Computed values

* WC-type niobium nitride [No. 187]: PW91 cell volume per atom 11 Å3/atom; vs measured: volume = 10.44 Å³/atom (diffraction)
* ordered NiSi$_{0.125}$Ge$_{0.875}$ [No. 6], biaxially strained by +1.6% in the (001) plane: PBEsol maximum distance from Ni to its first-shell neighbors 2.897 Å, lattice strain perpendicular to the (001) planes -1.762 %
* ZnSiPAs [No. 160], biaxially strained by -2% in the (0001) plane: SevenNet-l3i5 (machine-learned potential) E(ε) − E(0) 5.274 meV atom⁻¹, mean in-plane normal stress in the tension-positive convention -2.049 GPa
* Ge2SbAlS5 [P3m1]: LDA cell volume per atom 19 Å3/atom
* ordered Ge$_{0.5}$Si$_{0.5}$O$_2$ [No. 65], uniaxially strained by -1% along [100]: rigid-ion Morse (force field) cell volume per atom 9 Å3/atom
* Sn$_2$Co$_9$Eu [No. 141]: PBE+U largest atomic spin magnetic moment 6.700 Bohr magnetons
* Li$_2$GeWO$_6$ [No. 148]: PBE cell volume per atom 10 Å3/atom
* ordered NiP$_{0.5}$As$_{0.5}$ [No. 38]: PBEsol lattice constant a 4.924 Å, unit-cell edge length b 3.495 Å, c 18.15 Å, ρ$_{calc}$ 7.125 g/cm3, mean nearest-neighbour distance 2.351 Å
* NbTi$_2$N$_3$ [No. 12]: MACE-MPA-0 (machine-learned potential) cell volume per atom 10 Å3/atom
* EuLiO2 [R-3m]: SevenNet-l3i5 (machine-learned potential) formation energy per atom -2.3 eV atom⁻¹
* Cu$_3$NaO$_2$ [No. 166]: PBE (remark: doubtful: it includes the strain energy of another functional's geometry) formation energy per atom -0.6 eV atom⁻¹
* ZnCdSn4O6 [Cm]: PBE computed VBM–CBM gap 1.0 eV